First-principles data

Crystal & Symmetry & Case & Functional & Result & measured \\
\hline
AuMo2S4Br & Pmm2 & - & r2SCAN+rVV10 & total magnetic moment per atom 0.00 Bohr magnetons per atom & - \\
Pt6Al3Si & Pmn21 & no spin & GGA-PBE & mean atomic volume 14.9 Å³ per atom & - \\
epsilon-FeSi & P213 & no spin & r2SCAN+rVV10 & B0 249 GPa & FeSi (B20 cubic, P213): bulk modulus = 168 GPa (300 K, high-pressure powder XRD) \\
Li4Ge & I4/m & - & r²SCAN & E_form -0.33 eV atom⁻¹ & - \\
KLuCr2O8 & I-4 & - & r²SCAN & total magnetic moment per atom 0.00 Bohr magnetons per atom & - \\
MnP2O7 & C2/m & - & r2SCAN+U & mean atomic volume 14.8 Å³ per atom & - \\
NaSiH2 & P-3m1 & - & r²SCAN & total magnetic moment per atom 0.00 Bohr magnetons per atom & - \\
LaTe & Pm-3m & - & GGA-PBE & D_calc 7.22 g/cm^3; energy above the lowest-energy combination of other phases 126 meV/atom; cohesion energy 4.79 eV atom⁻¹; density of states at the Fermi level 0.72 per eV per atom & LaTe (cubic, Fm-3m): density = 6.68 g/cm³ (theoretical density) \\